Calculated properties

## orthorhombic PtSi (Pnma, no. 62), +1% uniaxial strain along [010]
revPBE results
calculated band gap E$_{g}$: 0.00 eV
experimental value: unstrained PtSi (B31, Pnma): band gap 0 eV (a metal, no gap)

## tetragonal InAu$_{2}$N (P4/mmm, no. 123), on the lattice of NaAu2N
PBEsol results
calculated band gap E$_{g}$: 0.00 eV

## Mo2S3Te (P-3m1), P3m1 order with 5% unlike pairs
HSE06@PBE results
calculated band gap E$_{g}$: 0.52 eV

## cubic SrTiO$_{3}$
PBEsol results
calculated band gap E$_{g}$: 1.85 eV
experimental value: band gap 3.3 eV (perovskite)

## CuAu-ordered GaAlN$_{2}$ (P$\bar{4}$m2, no. 115), -3% uniaxial strain along [001]
revPBE+D3(BJ) results
calculated band gap E$_{g}$: 3.04 eV

## hexagonal HfRuN$_{2}$ (P$\bar{6}$m2, no. 187), on the lattice of HfZrN2
MS2 results
calculated band gap E$_{g}$: 0.00 eV

## hexagonal MoWSe$_{4}$ (P$\bar{6}$m2, no. 187)
vdW-DF-cx results
calculated band gap E$_{g}$: 0.75 eV
experimental value: Mo0.5W0.5Se2 (monolayer, P63/mmc): optical gap 1.57 eV (monolayer, 300 K, photoluminescence)

## tetragonal LaOI (P4/nmm, no. 129)
PBE results
calculated band gap E$_{g}$: 3.26 eV
experimental value: optical gap 4.82 eV (powder, diffuse reflectance edge)

## Al2O3 (R-3), +0.8% biaxial strain in the (0001) plane
PBE0@PBE results
calculated band gap E$_{g}$: 8.12 eV
experimental value: unstrained Al2O3 (hR10, R-3c): band gap 8.7 eV (ceramic, >99% purity)

## anti-NiAs-type NbN, +1% biaxial strain in the (0001) plane
r2SCAN results
calculated band gap E$_{g}$: 0.00 eV
experimental value: unstrained NbN (Fm-3m): band gap 0 eV (a metal, no gap)

## trigonal Sn$_{3}$SiGe$_{5}$C$_{9}$ (P31m, no. 157), -2% biaxial strain in the (0001) plane
PBEsol results
calculated band gap E$_{g}$: 0.93 eV

## sphalerite-type CdSe
PBE0 results
calculated band gap E$_{g}$: 2.06 eV
experimental value: band gap 1.7 eV (sphalerite, 300 K, direct)

## PbHgSe2 (P-4m2)
PBE0 results
calculated band gap E$_{g}$: 1.41 eV

## Zn4Se2STe (Pm), +0.75% biaxial strain in the (010) plane
rSCAN results
calculated band gap E$_{g}$: 1.21 eV

## orthorhombic AgLiTa$_{2}$S$_{6}$ (Cmmm, no. 65), at 3 GPa
PBEsol results
calculated band gap E$_{g}$: 0.00 eV

## orthorhombic PbIn$_{2}$O$_{4}$ (Ama2, no. 40)
MS2 results
calculated band gap E$_{g}$: 2.48 eV

## Ta₂NbMoP₄ (P3m1), +1.5% biaxial strain in the (0001) plane
WC results
calculated band gap E$_{g}$: 0.00 eV

## phase III KNO$_{3}$, +3% uniaxial strain along [1-100]
GW (G₀W₀@LDA) results
calculated band gap E$_{g}$: 7.18 eV

## orthorhombic BVS$_{4}$ (Cmmm, no. 65), at 15 GPa
PBEsol results
calculated band gap E$_{g}$: 0.00 eV

## monoclinic AuCu$_{3}$Sn$_{4}$ (C2/m, no. 12), -2.25% biaxial strain in the (001) plane, other dimensions held
PBE results
calculated band gap E$_{g}$: 0.00 eV

## monoclinic In$_{7}$P$_{4}$As$_{3}$ (Cm, no. 8)
r2SCAN results
calculated band gap E$_{g}$: 0.63 eV

## tetragonal WMo (P4/mmm, no. 123)
PBE+rVV10L results
calculated band gap E$_{g}$: 0.00 eV

## wurtzite GaN (P63mc)
HSE06 results
calculated band gap E$_{g}$: 3.24 eV
experimental value: band gap 3.3 eV (0 K, direct)

## BiScAl2O6 (I-42m)
HSE06 results
calculated band gap E$_{g}$: 3.76 eV